PBE run on tetragonal Sr2HfMnO6 (space group P4/mmm, tetragonal), uniaxial strain ε = +1.5% along [100] (remark: not the ground state) finished: highest spin magnetic moment among all atomic sites = 2.748 Bohr magnetons
PBEsol run on MnCrAsCl (space group P3m1), at 4 GPa finished: calculated bandgap = 0.00 eV
SevenNet-l3i5 (machine-learned potential) run on orthorhombic IrMoO5 (space group Amm2, orthorhombic) finished: atomic volume = 13.4 A^3/atom
PET-OMat-S (machine-learned potential) run on rhombohedral InGa2Al2N5 (space group R3m, rhombohedral), biaxially strained by -1.6% in the (11-20) plane finished: elastic strain energy = 7.333 meV atom⁻¹, average in-plane stress (tensile positive) = -6.083 GPa
PBE+U run on GdNi2B2 (space group C2/c) finished: atomic volume = 12.4 A^3/atom
revPBE run on orthorhombic Ru3NiSi8 (space group Cmmm, orthorhombic) (remark: doubtful: it relaxed to a cell whose proportions differ from the given one's by over 8%) finished: calculated bandgap = 0.00 eV
PET-OMat-S (machine-learned potential) run on rock salt vanadium carbide, biaxially strained by +1% in the (001) plane finished: elastic strain energy = 3.728 meV atom⁻¹, average in-plane stress (tensile positive) = 6.553 GPa
PBE+D3(BJ) run on trigonal Ga4TeSeS2 (space group P3m1, trigonal) finished: mass per unit volume = 4.729 g/cm3, average nearest-neighbor distance ⟨d_NN⟩ = 2.440 Å, unit-cell parameter a = 3.766 Å, length of lattice vector c = 15.71 Å, average of the 4 shortest interatomic distances from the Ga site = 2.460 Å
r2SCAN+rVV10 run on rhombohedral GeBiSbTe4 (space group R-3m, rhombohedral) finished: harmonic mean of the directional hole effective masses = 0.125 m_e
r2SCAN run on monoclinic Fe3Se4 (space group C2/m), no spin (remark: doubtful: it includes the strain energy of another functional's geometry) finished: E − E_FM (reference started ferromagnetic) = 321.9 meV per Fe atom
SevenNet-0 (machine-learned potential) run on cubic barium titanate (space group Pm-3m, cubic) finished: ΔE_f = -3.13 eV/atom; vs experimental value: BaTiO3 (P4mm): formation enthalpy -1659.8 kJ/mol (298 K)
Stillinger-Weber (force field) run on trigonal Hg6SSe2Te3 (space group P3m1, trigonal) finished: C44 = 15.03 GPa, VRH Poisson's ratio = 0.348, longitudinal acoustic velocity (polycrystalline average) = 2.927 km/s, transverse elastic wave velocity in the polycrystal = 1.413 km/s, Debye temperature derived from elastic moduli = 151.9 K
PBEsol run on β-cesium chloride finished: atomic volume = 41.1 A^3/atom; vs experimental value: volume 43.24 Å³/atom (diffraction)
PBE+D3(BJ) run on orthorhombic ordered W0.25Mo0.75S2 (space group Pmm2, orthorhombic), biaxially strained by +2% in the (010) plane finished: harmonic mean of the directional hole effective masses = 0.622 m_e, elastic strain energy = 11.41 meV atom⁻¹, average in-plane stress (tensile positive) = 5.331 GPa
rev-vdW-DF2 run on monoclinic WMoSe2Te2 (space group Cm, monoclinic), uniaxial strain ε = -1.2% along [010] finished: elastic strain energy = 1.604 meV atom⁻¹, uniaxial stress (+ tensile, − compressive) = -1.817 GPa
PBE run on NbC (space group P63mc), at 10 GPa finished: mass per unit volume = 7.173 g/cm3, average nearest-neighbor distance ⟨d_NN⟩ = 2.097 Å, shortest interatomic distance involving Nb = 2.091 Å; vs experimental value: NbC (rock-salt, Fm-3m) at ambient pressure: density 7.6 g/cm³
PBEsol+D3 run on AgCuS (space group Cmcm) (remark: doubtful: it relaxed to a cell whose proportions differ from the given one's by over 8%) finished: atomic volume = 16.5 A^3/atom; vs experimental value: volume 18.00 Å³/atom (diffraction)
PBE run on orthorhombic lithium aluminate (space group Cmmm, orthorhombic) (remark: without LO-TO splitting) finished: highest Γ-point phonon frequency = 733 cm^-1
PBE+D3 run on 2H-SiC (space group P63mc), started as wurtzite finished: ΔE_f = -0.28 eV/atom; vs experimental value: SiC (β, cubic, F-43m): formation enthalpy -65.3 kJ/mol (298 K)
HSE06 run on Pb4SSeTe2 (space group R3m), +2% biaxial strain in the (0001) plane (remark: doubtful: the step to a band edge, which was taken from another method's bands, may not hold here) finished: calculated direct band gap = 0.820 eV
GFN1-xTB (tight binding) run on trigonal TaWMo2Se8 (space group P3m1, trigonal), biaxially strained by -2% in the (0001) plane finished: atomic volume = 18.7 A^3/atom
PBE+D3(BJ) run on orthorhombic Al2B4N5P (space group Amm2, orthorhombic) finished: atomic volume = 12.6 A^3/atom
revPBE run on orthorhombic LaCu4Ni (space group Cmmm, orthorhombic), biaxially strained by -2% in the (001) plane finished: DOS near E_F (about ±0.2 eV) = 0.534 states/eV per atom
PBEsol run on cubic spinel CuRh2O4 finished: magnetization M = 0.11 μB/atom
PBEsol run on HfZrC2O8 (space group I-4m2), at 3 GPa (remark: doubtful: the k-points may have missed a band edge, or a crossing of bands) finished: harmonic mean of the directional hole effective masses = 2.130 m_e
LDA run on monoclinic Ga4Al3As7 (space group Cm, monoclinic), biaxially strained by -2.4% in the (100) plane finished: conduction-band effective mass = 0.33 m_e
PBE run on orthorhombic ordered PbS0.75Se0.25 (space group Cmmm, orthorhombic), +3% (001) biaxial strain, out-of-plane dimension fixed finished: average nearest-neighbor distance ⟨d_NN⟩ = 3.066 Å, shortest Se nearest-neighbour distance = 3.120 Å, longest Se bond length in the first coordination shell = 3.149 Å
r2SCAN+rVV10 run on tetragonal Ga3PAs2 (space group I-4m2, tetragonal) finished: Debye temperature derived from elastic moduli = 377.0 K
PW91 run on AsAlO3 (space group R3m), at 6 GPa finished: calculated direct band gap = 4.380 eV
revPBE run on TaSnSe4, sheet, +2.4% biaxial strain in its plane finished: DOS near E_F (about ±0.2 eV) = 0.273 states/eV per atom
PBEsol run on H2CdO2, freestanding sheet, under an in-plane biaxial strain of +2% finished: ionization potential = 4.42 eV
MACE-MPA-0 (machine-learned potential) run on monoclinic Sc2GaAl3N6 (space group Cm, monoclinic), uniaxial strain ε = +0.5% along [100] finished: elastic strain energy = 0.149 meV atom⁻¹, uniaxial stress (+ tensile, − compressive) = 0.974 GPa